Computed values

formula & symmetry & system & theory & remark & result & observed \\
\hline
orthorhombic ScZr3N & Cmcm & - & DFT-PBEsol & - & lattice constant a 3.223 Å; lattice constant b 12.26 Å; lattice constant c 9.459 Å; density 5.910 g/cm³; mean distance to the nearest neighbour 2.371 Å; mean distance from Zr to its 2 nearest neighbours 2.253 Å & - \\
rhombohedral ScAlN2(11-20) surface & R-3m & 6.1 Å slab & DFT (LDA) & - & calculated smallest direct gap 1.628 eV & - \\
monoclinic SnSSe & P2_1/m & two-dimensional crystal, 2L & PBE+D3(BJ) & - & electron affinity 5.25 eV & - \\
tetragonal HfPdNi2Ge2 & P4mm & neutral Ni on the Ge site (next to 4 Hf, 4 Ni and 1 Pd), supercell size: 24 atoms & DFT-PBEsol & - & density of states within about 0.4 eV of the Fermi level 0.782 states/eV per atom & - \\
monoclinic PdNiSi2(001) surface & P2_1/m & 11.7 Å slab & DFT (LDA) & - & work function 4.64 eV & - \\
AgTlTe & Pnma & (010) surface, 9.9 Å film & DFT (r2SCAN) & doubtful: it includes the strain energy of another functional's geometry & surface energy 0.28 J/m2 & - \\
tetragonal Cd2SeS & P-4m2 & - & SevenNet-0 (machine-learned potential) & - & shear modulus (Hill average) 14.00 GPa; Young's modulus (Hill average) 38.23 GPa; energy of mixing from CdS and CdSe in the F-43m structure 3.215 meV/atom & - \\
trigonal Sn2S3Se & P3m1 & As substituting for Se, 1 out of 4 & PBE+D3(BJ) & - & substitution energy 1.55 eV & - \\
tetragonal K5Ca2Bi3(100) surface & I4/mmm & 11.3 Å slab & DFT-PBE & - & ionization potential 2.61 eV & - \\
B2 CoFe & Pm-3m & - & DFT-PBEsol & - & volume 11.0 Å³/atom & volume = 11.66 Å³/atom (diffraction) \\
GaAl2As3 & I-4m2 & - & PBEsol+D3(BJ) & - & volume 22.4 Å³/atom & - \\
tetragonal bismuth ruthenium oxide (Bi2Ru2O7) & I4_1/amd & - & DFT (r2SCAN) & - & calculated gap between filled and empty levels 0.000 eV & - \\
tetragonal RuAl2(110) surface & I4/mmm & 17.7 Å slab & WC & - & work function 4.51 eV & - \\
monoclinic AlNO4(100) surface & P2_1 & 11.6 Å slab & hybrid DFT (HSE06) & - & calculated smallest direct gap 3.797 eV & - \\
trigonal ZrWSi & P31m & - & DFT (r2SCAN) & - & lattice constant a 7.046 Å; lattice constant c 3.508 Å & - \\
NaCl-type lithium hydride(110) surface & - & 5.6 Å slab & DFT-PBEsol & - & calculated smallest direct gap 3.143 eV & - \\